Simulation summary

| compound | space group | case | lab value | theory | remark | result |
|---|---|---|---|---|---|---|
| In3GaS3Se3 | R3 | - | - | DFT-r2SCAN | - | theoretical ε(lowest unoccupied) − ε(highest occupied) 0.055 eV |
| rhombohedral Ca<sub>2</sub>Pd<sub>6</sub>Si | #166 | (0001)-oriented surface, 20.2 Å film | - | DFT-PBEsol | - | N(E) within ~0.2 eV of E<sub>F</sub> 0.306 states/eV per atom |
| monoclinic La<sub>4</sub>ZrSc<sub>3</sub>Bi<sub>2</sub>Sb<sub>2</sub> | #5 | - | - | HSEsol | - | theoretical band gap 0.00 eV |
| tetragonal CoPtNi<sub>3</sub>Al<sub>3</sub> | #99 | (110)-oriented surface, 10.0 Å film | - | DFT-PBEsol | - | WF 4.96 eV |
| trigonal HfTaNbN<sub>3</sub> | #156 | neutral tantalum monovacancy (VTa) (site 2 of 2), 48-atom cell | - | r2SCAN+SOC | - | N(E) within ~0.4 eV of E<sub>F</sub> 0.273 states/eV per atom |
| Au2Ag2GaSn7 | P1 | middle pair | - | DFT-PBEsol | - | N(E) within ~0.4 eV of E<sub>F</sub> 0.430 states/eV per atom; defect pairing energy (negative when pairing is favourable) -0.032 eV |
| HfNb2VC4 | I4/mmm | (100) surface, 8.9 Å film | - | DFT-HSE06 | doubtful | WF 3.56 eV |
| tetragonal ScZrRuAg | #99 | - | - | PET-OMat-S (machine-learned potential) | - | atomic volume 18.8 Å^3/atom |
| hexagonal Ba<sub>3</sub>Sb<sub>2</sub>P | #189 | - | - | DFT-HSE06 | - | formation energy -1.16 eV per atom |
| hexagonal YPtPdIn | #186 | neutral palladium self-interstitial (Pd<sub>i</sub>), 32-atom cell | - | optB88-vdW | - | N(E) within ~0.4 eV of E<sub>F</sub> 0.502 states/eV per atom |
| D022 NbAl<sub>3</sub> | #139 | substitutional tin on the aluminum site (SnAl) (site 2 of 2), 1 in 27 | - | DFT (LDA) | - | N(E) within ~0.4 eV of E<sub>F</sub> 0.186 states/eV per atom |
| hexagonal Hf<sub>6</sub>PtSe<sub>2</sub> | #189 | (10-10)-oriented surface, 6.4 Å film | - | PET-MAD-S 1.6 (machine-learned potential) | - | γ<sub>surf</sub> 1.25 J/m2 |
| tetragonal Nb<sub>5</sub>Mo | #123 | substitutional manganese on the niobium site (MnNb) (site 1 of 3), 1 in 20 | - | DFT-r2SCAN | - | unit cell dimension a 3.242 Å; lattice parameter c 9.837 Å; average distance from the dopant site to its 8 nearest neighbors 2.754 Å; change in cell volume per atom -1.723 % |
| tetragonal Al<sub>6</sub>PAs<sub>5</sub> | #115 | neutral arsenic monovacancy (VAs) (site 1 of 3), 48-atom cell | - | PBEsol+D3 | doubtful | net μ<sub>spin</sub> per cell 1 Bohr magnetons |
| orthorhombic Pd<sub>6</sub>NiAl<sub>2</sub> | #69 | (001)-oriented surface, 12.0 Å film | - | DFT-HSE06 | - | theoretical band gap 0.00 eV |
| ScRuNiSi2 | I-4m2 | neutral Ru vacancy, 25-atom cell | - | DFT-r2SCAN | - | N(E) within ~0.4 eV of E<sub>F</sub> 0.443 states/eV per atom |
| tetragonal SrRhGeSi<sub>2</sub> | #107 | neutral strontium monovacancy (VSr), 25-atom cell, from the pure elements | - | r2SCAN+rVV10 | - | defect formation enthalpy ΔH<sub>f</sub> 3.98 eV |
| monoclinic CuAlSSe | #9 | (010)-oriented surface, 7.6 Å film | - | DFT-PBEsol | - | theoretical band gap 1.54 eV |
| Pd9Sn2Bi | P4/mmm | Pb substituting for Sn, 1 in 4 | - | AM05 | - | N(E) within ~0.4 eV of E<sub>F</sub> 0.361 states/eV per atom |
| rhombohedral Ag<sub>4</sub>Al<sub>3</sub> | #166 | (11-20)-oriented surface, 7.2 Å film | - | r2SCAN+rVV10 | doubtful: it includes the strain energy of another functional's geometry | γ<sub>surf</sub> 1.24 J/m2 |
| rhombohedral Ta<sub>2</sub>W<sub>2</sub>O<sub>11</sub> | #166 | substitutional hafnium on the tantalum site (HfTa), 1 in 4 | - | r2SCAN+rVV10 | - | theoretical max. energy gap near E<sub>F</sub> 3.122 eV; theoretical ε(lowest unoccupied) − ε(highest occupied) 0.000 eV |
| orthorhombic WSSe | #51 | atomically thin sheet, 1 layer | WSSe (alloy, P63/mmc): optical gap 1.77 eV (1 layer, micro-photoluminescence peak) | r2SCAN+D3(BJ) | - | theoretical minimum direct energy gap 1.780 eV |
| orthorhombic FeSi<sub>2</sub> | - | substitutional gold on the iron site (AuFe) (site 2 of 2), 1 in 8 | - | DFT (LDA) | doubtful | net μ<sub>spin</sub> per cell 0.001 Bohr magnetons; maximum atom-resolved spin moment 0.000 Bohr magnetons |
| orthorhombic CoNi<sub>3</sub>Cu<sub>2</sub> | #31 | - | - | DFT-PBEsol | - | unit cell dimension a 2.460 Å; lattice parameter b 4.290 Å; lattice parameter c 12.16 Å; density ρ 9.370 g/cc; average distance from each atom to its closest neighbor 2.435 Å; shortest interatomic distance d<sub>min</sub> 2.415 Å |